| formula | symmetry | case | method | result | experiment |
|---|---|---|---|---|---|
| TaWCo6 | P-6m2 | -2% biaxial strain in the (10-10) plane | EAM (force field) | total energy per atom referenced to zero strain -3.370 meV/atom; average in-plane stress (tensile positive) 0.435 GPa | - |
| HfTi2SiO8 | Pmmm | - | GGA-PBEsol | mean atomic volume 10 Å3/atom | - |
| WMoS4 | - | sheet | GGA-PBE | E_vac − E_VBM 5.8 eV | - |
| fcc ruthenium | - | - | r²SCAN | N(E) within ~0.2 eV of E_F 1.044 states/eV per atom; mean magnitude of the group velocity on the Fermi surface 7.058 10⁵ m/s; Hill shear modulus 193.3 GPa; Young's modulus (Voigt–Reuss–Hill average) 486.0 GPa; C11 501.5 GPa; C12 249.4 GPa | Ru (P63/mmc): shear modulus = 172 GPa, Young's modulus = 414 GPa (static) |
| Li2TaNbO6 | R3 | - | GGA-PBEsol | lattice parameter a 5.201 Å; lattice constant c 14.19 Å; density 5.752 g/cm^3; mean nearest-neighbor separation 1.948 Å; shortest bond length from Ta to its first coordination sphere 1.908 Å; largest Ta–ligand distance in the first coordination shell 2.094 Å | - |
| tungsten mononitride (WN) | P63mc | - | r²SCAN | N(E) within ~0.4 eV of E_F 0.372 states/eV per atom | - |
| 8H-zinc sulfide | P63mc | under 6 GPa pressure | Stillinger-Weber (force field) | mean atomic volume 19 Å3/atom | ZnS (8-layer polytype, P63mc) at ambient pressure: volume = 19.71 Å³/atom (diffraction) |
| ordered InP0.8As0.2 | I-4m2 | under biaxial strain of +1.5% in the (001) plane | r²SCAN | m_e* 0.05 m0 | - |